DFT results

WMo3Se2Te6, neutral W-on-Te antisite (site 5 of 6) in a sheet, 24-atom cell | rVV10 | density of states within about 0.4 eV of the Fermi level 0.325 states/eV per atom
Ta$_{5}$NbN$_{6}$ (#25), O-for-N substitution (site 3 of 4), 1 out of 12 | r²SCAN+rVV10 | density of states within about 0.4 eV of the Fermi level 0.126 states/eV per atom
Pd (Fm-3m), Pt substituting for Pd, 1 in 27 | SCAN (remark: doubtful) | density of states within about 0.4 eV of the Fermi level 1.516 states/eV per atom
3R-niobium disulfide (#160) | rev-vdW-DF2 (remark: doubtful) | density of states within about 0.4 eV of the Fermi level 0.695 states/eV per atom
ZrMoTi$_{6}$S$_{16}$ (#71) | r²SCAN | density of states within about 0.4 eV of the Fermi level 0.322 states/eV per atom | energy of mixing from ZrTi3S8 and MoTi3S8 in the Cmmm structure 6.057 meV/atom
antifluorite magnesium stannide, Bi-for-Sn substitution, 1 out of 8 | SCAN | density of states within about 0.4 eV of the Fermi level 0.135 states/eV per atom
W$_{2}$AlN (#194) | optB88-vdW | density of states within about 0.4 eV of the Fermi level 0.551 states/eV per atom
NbWTe4 (P-6m2), neutral niobium self-interstitial (Nb_i), 24-atom cell | PBE | density of states within about 0.4 eV of the Fermi level 0.490 states/eV per atom
ordered W$_{0.5}$Mo$_{0.5}$Si$_{2}$ (#141) | PBE | density of states within about 0.4 eV of the Fermi level 0.123 states/eV per atom
WC-type tungsten mononitride, Mo-for-W substitution, 1 out of 18 | SCAN | density of states within about 0.4 eV of the Fermi level 0.488 states/eV per atom
B2 MgY, Ag-for-Y substitution, 1 out of 16 | PBE | density of states within about 0.4 eV of the Fermi level 1.036 states/eV per atom
AlCu (R-3m), neutral Al-on-Cu antisite, 32-atom cell | PBE | density of states within about 0.4 eV of the Fermi level 0.320 states/eV per atom
GeFe$_{2}$O$_{4}$ (#227) | r²SCAN | density of states within about 0.4 eV of the Fermi level 0.343 states/eV per atom | spin polarisation near the Fermi level -97.12 % | largest spin moment on one atom 3.468 μB; vs experimental value: ordered moment = 4.05 μB (for Fe, 1.8 K, neutron powder diffraction)
NaAlSi (#129), Ge-for-Al substitution, 1 out of 8 | LDA | density of states within about 0.4 eV of the Fermi level 0.179 states/eV per atom
SrAl4 (I4/mmm), Ge substituting for Al (5-fold site), 12.5% Ge | r²SCAN+rVV10 | density of states within about 0.4 eV of the Fermi level 0.315 states/eV per atom
Hf$_{6}$C$_{5}$ (#12), P-for-C substitution (site 3 of 3), 1 out of 15 | r²SCAN | density of states within about 0.4 eV of the Fermi level 0.236 states/eV per atom
TaW$_{2}$MoS$_{8}$ (#187), N-for-S substitution (site 4 of 4), 1 out of 24 | PBE+D3(BJ) | density of states within about 0.4 eV of the Fermi level 0.188 states/eV per atom
LiAuCuIn (#216), neutral Cu antisite on the Li site, cell size N$_{atoms}$ = 32 | PBEsol | density of states within about 0.4 eV of the Fermi level 0.274 states/eV per atom
ordered Ta$_{0.5}$Nb$_{0.5}$S$_{2}$ (#194), As-for-S substitution (next to 3 Ta), x_As = 4.17% | PBE+D3(BJ) | density of states within about 0.4 eV of the Fermi level 0.560 states/eV per atom
tetragonal Sr2HfRuO6 (I4/m) | PBEsol | density of states within about 0.4 eV of the Fermi level 0.299 states/eV per atom | spin polarisation near the Fermi level -60.65 % | largest spin moment on one atom 1.381 μB
TiMoN2 (Pmm2), neutral N vacancy (next to 4 Mo and 2 Ti), 32-atom cell | LDA | density of states within about 0.4 eV of the Fermi level 0.307 states/eV per atom
ordered PtGe$_{0.375}$Si$_{0.625}$ (#8), neutral Ge antisite on the Pt site (site 5 of 6), cell size N$_{atoms}$ = 32 | r²SCAN | density of states within about 0.4 eV of the Fermi level 0.270 states/eV per atom
Si$_{4}$Ge$_{3}$C (#215), B-for-Ge substitution, 1 out of 12 | PBEsol (remark: doubtful) | density of states within about 0.4 eV of the Fermi level 0.169 states/eV per atom
Sc3Ta3Al2N2 (Amm2) | PBEsol | density of states within about 0.4 eV of the Fermi level 0.558 states/eV per atom